DFT results

Crystal, Space group, System, Theory, Cell volume per atom [Å³/atom], experiment
Ca2AuCuP2, "P-6m2, no. 187", -1% (10-10) biaxial strain, PBEsol, 18.9, -
hafnium monosilicide (HfSi), "P6_3/mmc, no. 194", -, PBEsol, 23.3, HfSi (Pnma): volume = 16.97 Å³/atom (diffraction)
SrAgGaN, "P4/nmm, no. 129", -, r2SCAN, 19.0, -
ScRh2Si2, "I4/mmm, no. 139", -, r2SCAN, 15.4, -
Ru2PtNi, "Cmmm, no. 65", +0.8% (100) biaxial strain, vdW-DF3-opt2, 13.5, -
CaMgRh2Ge2, "P-3m1, no. 164", -, AM05, 17.8, -
Ba4S3Te, "Pmmm, no. 47", -, LDA, 33.4, -
Ba2Sr2Cd4Si3Ge, "I4mm, no. 107", -, PBEsol, 26.2, -
CdInSbTe, "R3m, no. 160", -, LDA, 33.0, -
Sr2WO5, "C2/c, no. 15", -2.4% (001) biaxial strain, r2SCAN, 14.2, -
BeCu2SnTe4, "I-4, no. 82", -, r2SCAN, 27.1, -
Lu2Cu2S2TeSe, "Cm, no. 8", -, MACE-MPA-0 (machine-learned potential), 22.8, -